Computed values

- TbB4 in P4/mbm, No. 127: r2SCAN meta-GGA lattice parameter along the a axis 7.109 Å [expt.: a = 7.118, c = 4.029 Å (tetragonal)]
- fluorite CdF2 in Fm-3m, No. 225: revPBE+D3 lattice parameter along the a axis 5.476 Å [expt.: a = 5.388 Å (cubic)]
- NiSO4 in Cmcm, No. 63: optB86b-vdW lattice parameter along the a axis 5.192 Å, b lattice parameter 7.831 Å, lattice parameter c 6.260 Å [expt.: a = 5.155, b = 7.842, c = 6.338 Å (diffraction, on the paper's own axes)]
- 2H-WSe2: optB86b-vdW lattice parameter along the a axis 3.300 Å, lattice parameter c 13.121 Å [expt.: a = 3.28, c = 12.98 Å (hexagonal)]
- orthorhombic BaI2: r2SCAN+rVV10 lattice parameter along the a axis 8.886 Å, b lattice parameter 5.272 Å, lattice parameter c 10.692 Å [expt.: a = 8.922, b = 5.304, c = 10.695 Å (quoted from Brackett et al., on the paper's own axes)]
- c-ZrO2: optB86b-vdW lattice parameter along the a axis 5.092 Å [expt.: a = 5.07 Å (fluorite)]
- cubic Co3O4: PBE+U lattice parameter along the a axis 8.163 Å [expt.: a = 8.076 Å (cubic spinel, powder XRD)]
- IrAs3 in Im-3: optB86b-vdW lattice parameter along the a axis 8.540 Å [expt.: a = 8.469 Å (skutterudite, 298 K)]
- calcite-type VBO3: HSE06 hybrid DFT lattice parameter along the a axis 4.609 Å, lattice parameter c 14.573 Å [expt.: a = 4.573, c = 14.32 Å (diffraction)]
- pyrite-type PtSb2 in Pa-3: r2SCAN+D3 lattice parameter along the a axis 6.468 Å [expt.: a = 6.43 Å (300 K)]
- zircon (ZrSiO4): DFT (PBEsol) lattice parameter along the a axis 6.619 Å, lattice parameter c 5.980 Å [expt.: a = 6.606, c = 5.98 Å (zircon, single crystal, nonmetamict)]
- Li2O in Fm-3m: r2SCAN+D3 lattice parameter along the a axis 4.527 Å [expt.: a = 4.628 Å (antifluorite)]